Calculated properties

Crystal  Space group  Functional  Result  measured
orthorhombic Sr-Zn-Bi compound SrZnBi2  Pnma  r2SCAN+rVV10  electrons per atom (filled shells, Zn 3d) 10; band centre from the Fermi level (filled shells, Zn 3d) -7.81 eV; electrons per atom (filled shells, Bi 6s) 1.8; band centre from the Fermi level (filled shells, Bi 6s) -10.99 eV; electrons per atom (filled shells, Bi 6p) 4.1; band centre from the Fermi level (filled shells, Bi 6p) -2.46 eV  -
orthorhombic Cu2O5S  Pnnm  DFT-r2SCAN  volume 12.9 Å³ per atom  Cu2O5S (C2/m): volume 11.94 Å³/atom (diffraction)
orthorhombic barium cerium zinc nitride BaCe2ZnN4  Cmcm  DFT-r2SCAN  volume 16.2 Å³ per atom  -
monoclinic potassium sodium uranium sulfide K2Na2US4  C2/m  r2SCAN+rVV10  electron mass (at 18° from the normal to the bc plane) 2.8 m_e; electron mass (along b) 12 m_e; electron mass (at 18° from c) 14 m_e  -
tetragonal calcium nickel antimonide Ca5Ni2Sb  I4/mcm  DFT-r2SCAN  mean interband ε2 from 800 to 2500 nm 22  -
V6WMo3  P21/m  DFT-r2SCAN  states at the Fermi level per eV per atom of its element (V 3d) 0.87; states at the Fermi level per eV per atom of its element (W 5d) 0.47; states at the Fermi level per eV per atom of its element (Mo 4d) 0.47  -
orthorhombic Hf-Zr-Ru compound HfZr3Ru4  Pmmm  DFT-r2SCAN  states at the Fermi level per eV per atom of its element (Hf 5d) 0.17; states at the Fermi level per eV per atom of its element (Zr 4d) 0.23; states at the Fermi level per eV per atom of its element (Ru 4d) 0.14  -
orthorhombic V-Ru-Ir compound V4Ru3Ir  Pmmm  DFT-r2SCAN  wavelength (dip in reflectance) 510 nm; reflectance (dip in reflectance) 55 %  -
tetragonal cadmium iron oxide Cd6FeO8  I4/mmm  r2SCAN+U  electrons per atom (filled shells, Cd 4d) 9.9; band centre from the valence band top (filled shells, Cd 4d) -7.16 eV; electrons per atom (filled shells, Fe 3d) 5.6; band centre from the valence band top (filled shells, Fe 3d) -6.04 eV; electrons per atom (filled shells, O 2p) 5.2; band centre from the valence band top (filled shells, O 2p) -2.74 eV  -
cubic Co3Cu3O12Te2  I213  r2SCAN+U  energy above hull 18 meV/atom; density 6.13 g/cm³; formation energy with spin-orbit coupling -1.119 eV/atom  -
orthorhombic barium vanadium nitride Ba2VN3  Cmcm  DFT-r2SCAN  computed least direct gap 1.22 eV  -
rhombohedral scandium iridium silicide Sc4Ir2Si  R-3m  DFT-r2SCAN  plasma frequency 2.51 eV; rms Fermi velocity 3.27 ×10⁵ m/s; resistivity times mean free path 26.3 ×10⁻¹⁶ Ω m²; lowest plasma frequency 2.42 eV; highest plasma frequency 2.67 eV; resistivity times mean free path along best axis 22.1 ×10⁻¹⁶ Ω m²  -
monoclinic cobalt rhodium arsenide CoRh3As4  Pm  DFT-r2SCAN  mean Bader basin volume (Co) 10.9 Å³; mean Bader basin volume (Rh) 15.4 Å³; mean Bader basin volume (As) 16.0 Å³  -
TiPtZnAl  F-43m  DFT-r2SCAN  colour CIELAB (L*) 74; colour CIELAB (a*) 2; colour CIELAB (b*) 9; colour CIELAB (C*) 9  -
orthorhombic calcium gold antimonide Ca6Au5Sb  Immm  DFT-r2SCAN  volume 24.4 Å³ per atom  -
tetragonal V-Ag-Au compound VAgAu2  P4/mmm  DFT-r2SCAN  mean interband ε2 from 800 to 2500 nm 44  -
monoclinic Ge3Rh4Sb  Pm  DFT-r2SCAN  resistivity times mean free path along worst axis 66.5 ×10⁻¹⁶ Ω m²  -
triclinic zinc gold fluoride ZnAuF5  P-1  DFT-r2SCAN  elastic constant (C45) -19.2 GPa; elastic constant (C46) -0.9 GPa; elastic constant (C56) 4.7 GPa  -
Li4Pa3S8  C2  DFT-r2SCAN  net magnetic moment 0.00 μB per atom  -
monoclinic La-Ru-Ga compound La3Ru2Ga3  C2/m  DFT-r2SCAN  formation energy -0.56 eV per atom  -
orthorhombic SrCuCmSe3  Cmcm  r2SCAN+rVV10  largest spin moment within a sphere 6.71 μB; best other order less best altermagnet -1.3 meV per magnetic atom  -
orthorhombic sodium gold thorium selenide NaAuThSe3  Cmcm  r2SCAN+rVV10  mean Bader basin volume (Na) 10.5 Å³; mean Bader basin volume (Au) 24.1 Å³; mean Bader basin volume (Th) 21.2 Å³; mean Bader basin volume (Se) 32.7 Å³  -
tetragonal La-Ag-Ga-Al compound La2Ag3Ga4Al  P-4m2  DFT-r2SCAN  nearest neighbours (Ag–Ga) 2.55 Å; nearest neighbours (Ga–Al) 2.65 Å; nearest neighbours (La–Ga) 3.33 Å  -
monoclinic Sc-Ga-Sn compound Sc8Ga2Sn  C2/m  DFT-r2SCAN  formation energy -0.42 eV per atom  -